{"formula": "zinc blende Si0.5Ge0.5", "sg": "F-43m", "xc": "DFT-r2SCAN", "shear modulus (Hill average) [GPa]": 63.87, "Young's modulus (Hill average) [GPa]": 153.0, "energy of mixing from Si and Ge in the Fd-3m structure [meV/atom]": 13.75, "Poisson's ratio (Hill average)": 0.198, "longitudinal speed of sound in a polycrystal [km/s]": 6.573, "transverse speed of sound in a polycrystal [km/s]": 4.035}
{"formula": "Ti2ZrN2O (110) surface", "sg": "I4mm", "case": "8.7 Å thin film", "xc": "DFT-r2SCAN", "work function [eV]": 2.20}
{"formula": "TiCoCuAl", "sg": "Pmm2", "case": "(110) surface, 8.7 Å film", "xc": "DFT-r2SCAN", "surface energy [J/m2]": 1.63}
{"formula": "ordered Sn0.5Ge0.5Se2", "case": "ultrathin sheet", "xc": "DFT-r2SCAN", "lattice constant a [Å]": 3.722, "lattice constant b [Å]": 6.462, "mean distance to the nearest neighbour [Å]": 2.603, "height between the outermost atoms [Å]": 3.099, "mean distance from Se to its 3 nearest neighbours [Å]": 2.642}
{"formula": "Janus PtSSe", "xc": "DFT-r2SCAN", "remark": "doubtful", "density of states within about 0.2 eV of the Fermi level [states/eV per atom]": 0.113}
{"formula": "rhombohedral TiBaO3", "lab value": "a = 5.654, c = 6.954 Å (diffraction); TiBaO3 (tetragonal, P4mm): density 6.02 g/cm³ (calculated from crystal structure)", "xc": "DFT-PBE", "lattice constant a [Å]": 5.749, "lattice constant c [Å]": 7.097, "density [g/cm³]": 5.719, "mean distance to the nearest neighbour [Å]": 2.058, "mean distance from Ti to its 3 nearest neighbours [Å]": 1.872}
{"formula": "orthorhombic ZnAs (010) surface", "case": "11.0 Å thin film", "xc": "DFT-PBE", "surface energy [J/m2]": 0.46}
{"formula": "Cr2MoGe6 (001) surface", "sg": "C222", "case": "6.7 Å thin film", "xc": "DFT (LDA)", "remark": "doubtful", "theoretical band gap [eV]": 0.00}
{"formula": "TiN (11-20) surface", "sg": "P-6m2", "case": "5.7 Å thin film", "xc": "DFT-PBEsol", "density of states within about 0.2 eV of the Fermi level [states/eV per atom]": 0.641, "spin polarisation near the Fermi level [%]": 2.31}
{"formula": "NbTaN", "sg": "P3m1", "case": "W_Nb defect, substitution level 1/9", "xc": "r2SCAN+SOC", "density of states within about 0.4 eV of the Fermi level [states/eV per atom]": 0.402}
{"formula": "TiSi2O6", "sg": "C2", "xc": "DFT-PBE", "highest zone-centre vibration of the computed cell [cm⁻¹]": 1086, "energy of mixing from SiO2 and TiO2 in the P3121 structure [meV/atom]": 4.044}
{"formula": "GaScO3", "sg": "R3c", "xc": "AM05", "formation energy [eV/atom]": -2.69}
{"formula": "ordered Si1.5Ge0.5C", "sg": "Pmm2", "xc": "revPBE", "density of states within about 0.4 eV of the Fermi level [states/eV per atom]": 0.135}
{"formula": "PbSn2Si (010) surface", "sg": "P2_1/m", "case": "8.9 Å thin film", "xc": "DFT-r2SCAN", "mean distance to the nearest neighbour [Å]": 2.668, "distance between the film's outermost nuclei [Å]": 6.893, "shortest distance between two atoms [Å]": 2.617}
{"formula": "In2ScN3 (100) surface", "sg": "Cmc2_1", "case": "16.0 Å thin film", "xc": "HSEsol", "theoretical smallest direct gap [eV]": 2.363}
{"formula": "wurtzite ZnS", "sg": "P6_3mc", "case": "N_S defect, substitution level 1/18", "xc": "DFT-PBEsol", "substitution energy [eV]": 3.00}